Computed values

Calculations on fluorite-type PtAl2 (Fm-3m) with GGA-PBEsol yield a density of states within about 0.2 eV of the Fermi level of 0.391 states/eV per atom, a mean Fermi velocity of 9.964 10⁵ m/s, a shear modulus (Hill average) of 41.05 GPa, a Young's modulus (Hill average) of 112.0 GPa, an elastic constant C11 of 184.4 GPa and an elastic constant C12 of 115.1 GPa. With GGA-PBE, we obtain for ordered In₀.₇₅Ga₀.₂₅Sb₀.₂₅As₀.₇₅ (Pm, #6) a lowest optical phonon at the zone centre (negative if imaginary) of 28.68 cm⁻¹. With GGA-PBEsol, we obtain for a sheet of NiBi2S2Te2 (remark: doubtful) a work function of 4.63 eV. With GGA-PBE, we obtain for ordered TiGa₀.₂₅Al₀.₇₅ (Pmmm, #47) an energy of formation of -0.43 eV per atom. With GGA-PBEsol, we obtain for VNb₂HfO₈ (Cmmm, #65) (uniaxial strain ε = +0.8% along [001]) a volume of 11.4 Å³ per atom. With LAK, we obtain for W₃Nb₂ (Fmmm, #69) a theoretical band gap of 0.00 eV. With r²SCAN, we obtain for Pb₄Zr₂C₃Ge₃ (P3m1, #156) a theoretical band gap of 0.00 eV. Calculations on Li2CdSiO4 (C2/m) (-1.2% biaxial strain in the (001) plane) with HSE06@PBE yield a theoretical band gap of 3.90 eV. Calculations on W₂VTaS₈ (Pmm2, #25) with PBE+D3(BJ) yield an energy of formation of -1.00 eV per atom. With r²SCAN, we obtain for Au (Fm-3m) a volume of 17.6 Å³ per atom. Measurements on Au (Fm-3m) find a volume of 16.88 Å³/atom (293 K, diffraction). Calculations on Ti2Ta2Ru5Al (Amm2) (+1% uniaxial strain along [001]) with GGA-PBEsol (remark: doubtful) yield a density of states within about 0.2 eV of the Fermi level of 0.350 states/eV per atom. With GGA-PBE, we obtain for Mn₂PI (R-3m, #166) (lattice parameters set to Mn₂PBr values) a net moment of 1.23 μB per atom. Calculations on AlLaGe (I4₁md, #109) with LDA (remark: doubtful: it includes the strain energy of another functional's geometry) yield an energy of formation of -0.73 eV per atom. With MACE-MPA-0 (machine-learned potential), we obtain for Cd₄HfCaSb₄ (P2/m, #10) (remark: doubtful: it relaxed to a cell whose proportions differ from the given one's by over 8%) a shear modulus (Hill average) of 7.88 GPa and a Young's modulus (Hill average) of 22.35 GPa. Calculations on Cu₂CeSiGe (I4mm, #107) ((100) biaxial strain, ε = +1.6%) with GGA-PBEsol yield a volume of 16.6 Å³ per atom. With SevenNet-0 (machine-learned potential), we obtain for hexagonal Na₃P (lattice parameters set to Na₃As values) (remark: without LO-TO splitting) a top optical phonon of 204 cm⁻¹. Calculations on rutile HfO2 (P42/mnm) with GGA-PBEsol yield a volume of 12.2 Å³ per atom. In the lab, HfO2 (P21/c) shows a volume of 11.53 Å³/atom (diffraction). Calculations on GaIn₅N₆ (P3m1, #156) (uniaxial strain ε = -3% along [11-20]) with GFN1-xTB (tight binding) yield a volume of 16.4 Å³ per atom. With r²SCAN, we obtain for Zn₂SrGe₂ (I4/mmm, #139) (at p = 1 GPa) a volume of 20.0 Å³ per atom. With AM05, we obtain for ordered Cu₃Sn₀.₅Si₀.₅ (Pmm2, #25) (uniaxial strain ε = +2.4% along [010]) a density of states within about 0.2 eV of the Fermi level of 0.240 states/eV per atom, an energy relative to the unstrained cell of 1.875 meV/atom and a uniaxial stress, positive in tension of 1.978 GPa. Calculations on CoSe (P6₃/mmc, #194) (at p = 8 GPa) with optB88-vdW yield a density of states within about 0.2 eV of the Fermi level of 0.893 states/eV per atom and a mean Fermi velocity of 3.202 10⁵ m/s. Calculations on Se (P3₁21, #152) (ε_biax = +3% in the (0001) plane, all other strains zero) with PBEsol+D3(BJ) (remark: without LO-TO splitting) yield a top optical phonon of 200 cm⁻¹. Experimentally, unstrained Se (trigonal, P3121) has a highest zone-centre phonon of 29.5 meV (A1 mode, Raman). With GGA-PBEsol, we obtain for Nb2AsP (Imm2) (+1.5% uniaxial strain along [001], other dimensions held) (remark: doubtful) a density of states within about 0.2 eV of the Fermi level of 0.184 states/eV per atom. Calculations on Al₃Ta₂ (P4/m, #83) with PET-OMat-S (machine-learned potential) yield an energy of formation of -0.25 eV per atom. Experimentally, Al3Ta2 (phase not stated) has a formation enthalpy of -94.6 kJ/mol (298 K, Knudsen effusion mass spectrometry).